C16H26N2S2 (P-1): theory against experiment

### Volume
| source | value | notes |
|---|---|---|
| measured | 9.67 Å³/atom | 293 K, diffraction |
| r2SCAN+rVV10 | 8.8 Å³/atom | calculated |